Simulation summary

[PET-OMat-S (machine-learned potential)] K2RuMoO6 (P4/mmm) (remark: without LO-TO splitting): ω_max(Γ) = 682 cm⁻¹
[HSE06@PBE] PbSiF6 (R-3, no. 148), under biaxial strain of +1% in the (10-10) plane, other dimensions fixed: calculated minimum direct energy gap = 7.422 eV
[PBE] ReTe2 (Pa-3, no. 205): calculated energy gap = 0.00 eV
[PET-OMAD-S (machine-learned potential)] Al2NbC3 (Immm, no. 71): isotropic shear modulus μ (Hill approximation) = 115.9 GPa, polycrystalline Young's modulus (Hill) = 295.5 GPa, polycrystalline Poisson's ratio ν (Hill average) = 0.275, polycrystalline longitudinal sound velocity = 8.648 km s⁻¹, speed of sound (shear waves, polycrystal) = 4.817 km s⁻¹, θ_D from the mean sound velocity = 737.9 K
[PET-OMat-S+D3(BJ) (machine-learned potential)] MoSSe (P3m1, no. 156), +0.5% biaxial strain parallel to (0001): volume = 18.7 Å³/atom
[PBEsol] MnZn (Pm-3m, no. 221): density of states within about 0.2 eV of the Fermi energy = 0.514 states/eV per atom, ⟨v_F⟩ = 2.812 10⁵ m/s, spin polarisation of the electronic states near the Fermi level = -50.84 %, maximum local spin moment = 2.787 μ_B, direction-averaged Drude plasma frequency = 4.036 eV, ρ_0λ averaged over transport directions = 14.54 10⁻¹⁶ Ω m²; vs experimental value: Mn0.50Zn0.50 (alloy, β1, CsCl type, Pm-3m): ordered moment 3.4 μB (for Mn, canted, total Mn moment, neutron diffraction)
[LDA] PtNi3GeSi3 (Pm, no. 6), applied [010]–[100] shear of +4.5%: calculated energy gap = 0.00 eV
[rigid-ion Morse (force field)] MgMnO2 (Cm, no. 8) (remark: doubtful: it relaxed to a cell whose proportions differ from the given one's by over 8%): isotropic shear modulus μ (Hill approximation) = 21.22 GPa, polycrystalline Young's modulus (Hill) = 59.32 GPa, highest zone-center phonon frequency of the computed cell = 577.6 cm⁻¹, polycrystalline Poisson's ratio ν (Hill average) = 0.398, polycrystalline longitudinal sound velocity = 5.915 km s⁻¹, speed of sound (shear waves, polycrystal) = 2.440 km s⁻¹
[PBEsol] B6N5P (R3, no. 146): lattice constant a = 4.618 Å, unit-cell parameter c = 13.26 Å, volumetric mass density = 3.376 g cm⁻³, average nearest-neighbor distance = 1.610 Å, smallest first-neighbour distance of phosphorus = 1.818 Å, longest P–neighbour distance in the first coordination sphere = 1.821 Å
[PET-OMat-S (machine-learned potential)] BaPd2PAs (P4mm), +4.5% shear strain between [001] and [100]: E_strained − E_unstrained = 3.183 meV per atom, shearing stress = 1.051 GPa
[PBEsol] ZrN (P63/mmc): E_form = -1.56 eV per atom; vs experimental value: ZrN (cubic, Fm-3m): formation enthalpy -366 kJ/mol
[SevenNet-l3i5 (machine-learned potential)] CrNbO4 (I-4m2, no. 119), -0.5% biaxial strain parallel to (110): volume = 12.5 Å³/atom
[r2SCAN] BaMn2SnO6 (P4/mmm, no. 123): net spin moment = 0.60 Bohr magnetons per atom
[PBE] TaNbP4 (Cm): volume = 16.1 Å³/atom
[PET-OMat-S (machine-learned potential)] Pt3ZnO6 (Cmmm, no. 65), under uniaxial strain of +1.5% in the [100] direction, other dimensions fixed: E_strained − E_unstrained = 2.562 meV per atom, axial stress under uniaxial loading (tensile positive) = 4.593 GPa
[MACE-MPA-0 (machine-learned potential)] Nb3TiO8 (P2/m, no. 10): isotropic shear modulus μ (Hill approximation) = 73.89 GPa, polycrystalline Young's modulus (Hill) = 199.1 GPa
[PBEsol] FeCoB2 (P21/m): maximum local spin moment = 0.818 μ_B
[PBE+U] Ni4VGeO8 (Imm2, no. 44): lattice constant a = 5.933 Å, unit cell dimension b = 5.946 Å, unit-cell parameter c = 8.261 Å
[PBE] ZrTiO4 (Pc) (remark: doubtful): harmonic average of the effective mass of holes over crystal directions = 3.050 m0
[r2SCAN] PbCl2 (P42/mnm): harmonic average of the effective mass of holes over crystal directions = 1.208 m0
[PBEsol] SnCu3O4 (P2/m), at 1.5 GPa: density of states within about 0.2 eV of the Fermi energy = 0.415 states/eV per atom, spin polarisation of the electronic states near the Fermi level = -68.27 %, maximum local spin moment = 0.522 μ_B
[PBE] GeO2 (C2221): volume = 17.0 Å³/atom; vs experimental value: GeO2 (P42/mnm): volume 9.23 Å³/atom (diffraction)
[HSE06@PBE] Ge3Si (R3m, no. 160): calculated minimum direct energy gap = 0.779 eV
[PBE] LuTaO4 (P-4m2) (remark: doubtful): conduction-band effective mass = 0.68 m0
[LDA] Ta8C3N5 (Pmmm), Pmmm order with 58% unlike pairs: density of states within about 0.4 eV of the Fermi energy = 0.347 states/eV per atom
[PBE+U] Cu4FeF7 (F-43m, no. 216): net spin moment = 0.00 Bohr magnetons per atom
[PBE] MnNiAl2 (P4/mmm, no. 123): density of states within about 0.2 eV of the Fermi energy = 0.457 states/eV per atom, ⟨v_F⟩ = 4.362 10⁵ m/s, spin polarisation of the electronic states near the Fermi level = -21.58 %, maximum local spin moment = 2.207 μ_B
[PBEsol] BiInSe2Te, sheet, +1% biaxial strain in its plane: average nearest-neighbor distance = 2.840 Å, thickness t measured between outermost atomic centres = 6.877 Å, smallest first-neighbour distance of indium = 2.706 Å, longest In–neighbour distance in the first coordination sphere = 2.706 Å
[PBEsol] MgZnO2 (R-3m, no. 166), -1% [0001] uniaxial strain: lattice constant a = 3.010 Å, unit-cell parameter c = 29.05 Å, volumetric mass density = 5.319 g cm⁻³, average nearest-neighbor distance = 2.110 Å, smallest first-neighbour distance of magnesium = 2.095 Å, longest Mg–neighbour distance in the first coordination sphere = 2.113 Å
[r2SCAN] δ-AuSn (P63/mmc), +3% biaxial strain in the (10-10) plane, other dimensions held: average nearest-neighbor distance = 2.906 Å, smallest first-neighbour distance of tin = 2.929 Å, longest Sn–neighbour distance in the first coordination sphere = 2.937 Å
[PBEsol] shandite-type Ni3In2S2, +1.5% [0001] uniaxial strain: density of states within about 0.2 eV of the Fermi energy = 0.518 states/eV per atom
[PBEsol] CdPbSSe (R3m, no. 160), -2% biaxial strain parallel to (10-10): unit-cell parameter c = 19.51 Å, volumetric mass density = 7.632 g cm⁻³, average nearest-neighbor distance = 2.779 Å, smallest first-neighbour distance of sulfur = 2.698 Å, longest S–neighbour distance in the first coordination sphere = 2.950 Å, lattice strain perpendicular to the (10-10) planes = 2.178 %